DFT results

DFT-r2SCAN predicts that Bi7La8IO32 (P1, no. 1) has a formation energy per atom of -2.1 eV per atom.

DFT-r2SCAN gives Au4Zr9C6 (R-3m, no. 166) a magnetic moment per atom of 0.0 μB per atom.

DFT-r2SCAN gives Zr30KGe6Si2N10Te4 (Amm2, no. 38) a magnetic moment per atom of 0.0 μB per atom.

DFT-r2SCAN predicts that Ga2S3 (gallium sesquisulfide) (C2/m, no. 12) has a formation energy per atom of -0.7 eV per atom. When Ga2S3 (Cc) is measured, the formation enthalpy is -516 kJ/mol (298 K, thermochemical tables).

DFT-r2SCAN gives a neutral O vacancy in Y2Zn4ThO4S5 (P-4m2) (O-rich) an E_f of 6.8 eV.

DFT-r2SCAN predicts that LaO (lanthanum monoxide) (P-3m1, no. 164) (remark: the magnetic order is undecided) has a highest magnetic moment on any atom of 0.07 μB, a magnetization of 0.01 T and a magnitude of the spin polarisation of the Fermi-level density of states of 2 %.

r2SCAN+U+rVV10 predicts that MgNi4O8 (R-3m) has an average volume per atom of 10 A^3/atom.

r2SCAN+U+rVV10 predicts that a (103)-oriented surface of HgCu2O4 (I41/a, no. 88) has a surface energy σ of 1.5 J m-2.

DFT-r2SCAN gives Ta5Ti16LiC14O9 (P1, no. 1) an average volume per atom of 11 A^3/atom.

HSE06, with the vacuum from r2SCAN predicts that a (311)-oriented surface of La2O2(CN2) (lanthanum oxycyanamide) (Cmce, no. 64) has an ionization potential from the HSE06 hybrid functional of 5.58 eV and an electron affinity χ calculated with HSE06 of 0.74 eV.

DFT-r2SCAN gives a (103)-oriented surface of AlCuPt2 (P4/mmm, no. 123) a surface energy σ of 1.7 J m-2.

DFT-r2SCAN gives the (130) surface of RhIrO4 (Cmmm) a work function Φ of 6.0 eV.

DFT-HSE06 predicts that La4Ba3O9 (R3, no. 146) has a theoretical smallest direct gap of 4.40 eV, a density of 5.87 g/cm³ and an E_compound − E_competing phases of 47 meV atom⁻¹.

DFT-r2SCAN predicts that YGeTe3 (R-3, no. 148) has an average volume per atom of 35 A^3/atom.

DFT-r2SCAN predicts that W6Zn5Cs4O25 (R3, no. 146) has an energy gain on self-trapping of an excess electron of 0.66 eV, a depth of the electron polaron state below the conduction band minimum of 2.00 eV and a self-trapping energy E_ST of an electron polaron on a metal or metalloid atom of 0.66 eV.

a learned potential, on a structure that the potential relaxed and DFT didn't gives Na2Si4O9 (sodium tetrasilicate) (C2/m, no. 12) an equilibrium volume V_0 from ML force field relaxation only (no DFT relaxation) of 13.38 A^3/atom, a formation energy from a machine-learning potential on its own relaxed structure without DFT relaxation of -2.945 eV per atom and an energy relative to competing phases from a machine-learning potential, on a geometry optimized with the potential but not with DFT of 50 meV atom⁻¹.